Simulation summary

Neutral V_Si (6-fold site) in GeSi5N8 in F-43m (supercell of 28 atoms) was studied in r2SCAN+rVV10, where its calculated maximum gap around the Fermi energy equals 2.971 eV and its calculated energy of the lowest unoccupied state relative to the highest occupied state equals 0.000 eV. AuAg3 in P63/mmc was studied in GGA-PBE (remark: doubtful), where its electronic density of states near the Fermi level (within about 0.4 eV) equals 0.233 states/eV per atom. Neutral V_Sb in β-trilithium antimonide (in the lithium-rich limit, using a cell of 32 atoms) was studied in SevenNet-0 (machine-learned potential), where its energy of formation equals 0.00 eV. Within GGA-PBE, neutral V_Ti in TiMoN2 in P-6m2 (supercell of 36 atoms) is found to have an electronic density of states near the Fermi level (within about 0.4 eV) of 0.317 states/eV per atom. Within AM05, Li8Ag4BiSb3 in P-43m (remark: doubtful: it includes the strain energy of another functional's geometry) is found to have a ΔH_f of -0.42 eV/atom. Within MACE-MPA-0 (machine-learned potential), alpha-germanium(II) telluride is found to have a ΔH_f of -0.12 eV/atom. Experimentally, it has a formation enthalpy of -7.8 kcal/mol (298 K). A sheet of α-GeSe in Pnma (2 layers) was studied in rev-vdW-DF2, where its energy of cleavage equals 0.50 J m-2. A (11-20) slab of KInS2 in R-3m (7.9 Å slab) was studied in r²SCAN, where its γ_surf equals 0.26 J m-2. Within PBE+D4, a (110) slab of zinc monoselenide (4.0 Å slab) is found to have a CBM depth below vacuum of 3.29 eV. When it is measured, the electron affinity is 4.12 eV ((110) face, photoemission ionisation energy minus band gap). Within GGA-PBE, neutral V_Zr (site 5 of 6) in HfZr6C2N5 in P1 (supercell of 28 atoms) is found to have an electronic density of states near the Fermi level (within about 0.4 eV) of 0.218 states/eV per atom. Neutral V_Ge (site 2 of 3) in SiGe in C2/m (in the germanium-rich limit, using a cell of 36 atoms) was studied in MS2 (remark: doubtful: it includes the strain energy of another functional's geometry), where its energy of formation equals 3.79 eV. Within r2SCAN+rVV10, a two-dimensional (2D) nanosheet of plumbous oxide in P4/nmm (N = 3 layers) is found to have a CBM depth below vacuum of 2.49 eV.